Simulation summary

Mn₂Ga (I4/mmm); DFT-r2SCAN; average volume per atom 14.5 A^3/atom
SrV₆O₁₁ (Cmcm); r²SCAN+U; average volume per atom 10.6 A^3/atom [lab value: SrV6O11 (P63/mmc): volume = 10.70 Å³/atom (diffraction)]
HgZnO2 (R-3m); DFT-r2SCAN; average volume per atom 13.4 A^3/atom
barium tantalum oxynitride (P4/mmm); DFT-r2SCAN; average volume per atom 13.8 A^3/atom